According to DFT (PBEsol), GaAl$_{3}$PAs$_{3}$ (space group Pm) has a calculated direct gap E$_{g}$,dir of 1.233 eV. According to DFT (PBEsol), HfVSiGe (space group Pmm2) (at 10 GPa) has an a-axis lattice constant of 3.523 Å, a cell parameter along the c axis of 4.634 Å, a mass density of 9.292 g/cm3, a mean NN distance of 2.510 Å and a mean Hf-site bond distance (CN = 12) of 2.818 Å. At the optB88-vdW level, hexagonal WS$_{2}$ (+3% biaxial strain in the (0001) plane) shows a hole effective mass (harmonic mean over directions) of 0.589 m₀, a ΔE vs. the undeformed cell of 28.63 meV/atom and a mean biaxial stress (tension positive) of 7.927 GPa. Experiment gives WS2 (single layer, P63/mmc) a hole mass of 0.4 m_e (monolayer, film, 110 K, ARPES). According to DFT (PBEsol), Bi$_{3}$Sb (space group R3m) (+1.5% biaxial strain in the (0001) plane) (remark: without LO-TO splitting) has a highest phonon wavenumber at q = 0 (without LO–TO splitting) of 124 cm^-1.